DFT results

At the r2SCAN meta-GGA level, In₃CuCo [P3m1] (+3% biaxial strain in the (11-20) plane) shows an electron-phonon coupling constant λ of 0.177 and an electrons' mean free path at 300 K of 14.63 nm.
At the N12 level, AlN [R3m] shows an energy relative to the wurtzite structure of 13.86 meV/atom.
At the HSE06 hybrid DFT level, ordered Hf₀.₂₅Ti₀.₇₅Zn [I4/mmm] shows a density of states within about 0.4 eV of the Fermi level of 0.625 states/eV per atom and a highest zone-centre vibration of the computed cell of 286.6 cm⁻¹.
According to r2SCAN meta-GGA, rhombohedral BaBiO3 [R-3] (+2.25% biaxial strain in the (11-20) plane) (remark: doubtful: the cells may differ in a second way, such as a distortion that only some of them made, so their differences needn't come from the stated change) has a strain normal to the (11-20) plane of -2.613 %.
According to GGA-PBEsol, Li₂GeSSe₂ [Imm2] has a calculated band gap of 0.3 eV.
At the HSE06 hybrid DFT level, MoCu2 [R-3m] shows a calculated band gap of 0.0 eV.
According to HSE06 hybrid DFT, CrTiAs2 [P-3m1] has a volume of 17 Å³ per atom.
According to SG4, Li₂NaAs [R3m] has a calculated smallest direct gap of 0.215 eV.
According to PET-OMAD-S (machine-learned potential), Ga₂Mg [P6̄2m] has a formation energy of -0.1 eV per atom. Experiment gives Ga2Mg (phase not stated) a formation enthalpy of -27.72 kJ/mol (derived from measured fusion and liquid mixing enthalpies, fusion and mixing calorimetry).
At the r2SCAN meta-GGA level, w-BAs (+0.5% biaxial strain in the (10-10) plane) shows an energy relative to the unstrained cell of 0.765 meV/atom and a mean in-plane stress, positive in tension of 1.865 GPa.
At the evGW@r2SCAN level, BiSBr [P2₁/m] shows a calculated band gap of 2.6 eV. When BiSBr (Pnma) is measured, the band gap is 1.95 eV (experimental value quoted from Springer Materials).
According to HSE06 hybrid DFT, Ta4Nb3 [P6/mmm] (-2.4% biaxial strain in the (0001) plane) (remark: without LO-TO splitting) has a highest zone-center phonon of 345 cm⁻¹.
According to optPBE-vdW, AlZn₂AgTe₄ [I4̄2m] has a hole mass (harmonic mean over directions) of 0.203 m_e, a shear modulus (Hill average) of 18.20 GPa, a Young's modulus (Hill average) of 47.68 GPa, an elastic constant C11 of 57.59 GPa and an elastic constant C12 of 33.31 GPa.
According to AM05, Ti₆ZrHf₂CN₂ [Cm] has a density of states within about 0.4 eV of the Fermi level of 0.676 states/eV per atom and an energy of mixing from Zr3Ti6CN2 and Hf3Ti6CN2 in the C2/m structure of 1.807 meV/atom.
At the GGA-PBEsol level, ZrBa₆O₈ [Fm3̄m] shows a formation energy of -2.9 eV per atom.
At the GGA-PBEsol level, HfIn3N4 [Pm-3m] (+0.8% biaxial strain in the (110) plane) (remark: without LO-TO splitting) shows a highest zone-center phonon of 466 cm⁻¹.
According to r2SCAN meta-GGA, InGaAl3N5 [Imm2] (remark: doubtful) has a hole mass (harmonic mean over directions) of 0.711 m_e.
According to r2SCAN meta-GGA, WPt [Pmma] (on the lattice of TaPt) has a mean distance to the nearest neighbour of 2.787 Å and a mean distance from the W site to its 12 nearest neighbours of 2.840 Å.
According to MS-PBEl, In₃AsS₃ [Cm] (remark: doubtful: it includes the strain energy of another functional's geometry) has a formation energy of -0.4 eV per atom.
According to MACE-MPA-0 (machine-learned potential), Ag₄PdSr [F4̄3m] has a volume of 21 Å³ per atom.
According to r2SCAN meta-GGA, LaGe₅ [Immm] (+0.75% biaxial strain in the (100) plane) has a lattice constant a of 3.962 Å, a lattice constant b of 6.380 Å, a lattice constant c of 10.15 Å, a density of 6.497 g/cm³, a mean distance to the nearest neighbour of 2.697 Å and a shortest distance from La to its first shell of neighbours of 3.190 Å. In experiments on LaGe5 (Immm), a = 4.029, b = 6.307, c = 9.978 Å (single crystal, single-crystal X-ray diffraction, on the paper's own axes).
According to GGA-PBEsol, Sn₂CdBa₃O₈ [Pm] has a bulk modulus of 86 GPa.
According to DFT-LDA, PbSnGe₂Te₆ [P312] has a formation energy of -0.1 eV per atom.
At the r2SCAN meta-GGA level, Al₂AgKS₄ [I4̄2m] shows a density of 2.907 g/cm³, a mean distance to the nearest neighbour of 2.408 Å, a lattice constant a of 5.292 Å, a lattice constant c of 13.43 Å and a mean distance from Al to its 4 nearest neighbours of 2.281 Å.
At the r2SCAN meta-GGA level, In4N2PAs [I-4] shows a volume of 21 Å³ per atom.
According to r2SCAN meta-GGA, Al₃CuNi₄ [P4/mmm] has a volume of 12 Å³ per atom.
According to TASK, Ba₂SF₂ [P3̄m1] (remark: doubtful) has a hole mass (harmonic mean over directions) of 3.115 m_e.
According to HSE06 hybrid DFT, GaNaGeSe₄ [I4̄] has a volume of 28 Å³ per atom.
According to MACE-MPA-0 (machine-learned potential), NiMnCo₂B₂ [Fmm2] has a shear modulus (Hill average) of 111.6 GPa, a Young's modulus (Hill average) of 281.3 GPa, a Poisson's ratio (Hill average) of 0.260, a longitudinal speed of sound in a polycrystal of 6.600 km/s, a transverse speed of sound in a polycrystal of 3.759 km/s and an elastic Debye temperature of 601.0 K.
According to GGA-PBEsol, V₃Si [Pm3̄m] has a volume of 13 Å³ per atom. Experimentally, V3Si (Pm-3n) has a volume of 13.24 Å³/atom (diffraction).
At the HSE06 hybrid DFT level, CsScS2 [P63/mmc] shows a calculated smallest direct gap of 3.601 eV.
According to PET-OMat-S (machine-learned potential), Pd2Ga2Al [P-3m1] has a shear modulus (Hill average) of 37.91 GPa, a Young's modulus (Hill average) of 101.8 GPa, an elastic constant C11 of 154.9 GPa, an elastic constant C12 of 78.09 GPa, an elastic constant C13 of 76.71 GPa and an elastic constant C33 of 208.5 GPa.